Calculated properties

r2SCAN meta-GGA gives Ca2Pd (I4/mcm) an electron-phonon resistivity at 300 K of 16 μΩ-cm. rev-vdW-DF2 gives Sr₂CaSbBr₂Cl (No. 123) an E_f of -2.0 eV atom⁻¹. N12 predicts that ordered Cd₀.₂₅Zn₀.₅Hg₀.₂₅Se₀.₂₅Te₀.₇₅ (No. 8) has an E_f of -0.4 eV atom⁻¹. DD-RSH-CAM gives CaHfSi₂O₇ (No. 5) a calculated min. direct gap of 9.065 eV. HSE06 hybrid DFT predicts that BeCd₂Zn₅S₈ (No. 160) has a calculated band gap of 2.7 eV. HSE06 hybrid DFT predicts that SnTiO₃ (No. 11) (using the PbTiO₃ cell parameters) has a calculated band gap of 3.2 eV. Experimentally, unstrained SnTiO3 (R-3) has a band gap of 1.82 eV (powder, diffuse reflectance). r2SCAN+SOC predicts that Zn₂HgPI₃ (No. 6) has a cell volume per atom of 33 Å3/atom. HSE06+BSE predicts that SiH3I (Pmn21) has an E_b^exc of the direct-exciton ground state of 1.617 eV and a real part of the complex refractive index at 589 nm with excitonic effects of 1.891. DFT (PBEsol) gives ScIn₃BN₅ (No. 160) a harmonic average of the effective mass of holes over crystal directions of 0.455 m₀. DFT (PBEsol) predicts that Ti2WNi (Fm-3m) has a softest optical mode frequency at q = 0 (negative if unstable) of 190.5 cm-1, an electron-phonon mass enhancement parameter λ of 0.121 and an electron MFP at 300 K of 13.78 nm. HSE06 hybrid DFT predicts that SnHfO3 (R3m) (-4.5% biaxial strain in the (0001) plane, other dimensions held) has a calculated min. direct gap of 3.560 eV. rVV10 gives dehydroxylated pyrophyllite (Al₂Si₄O₁₁) (No. 2) a softest optical mode frequency at q = 0 (negative if unstable) of 72.29 cm-1.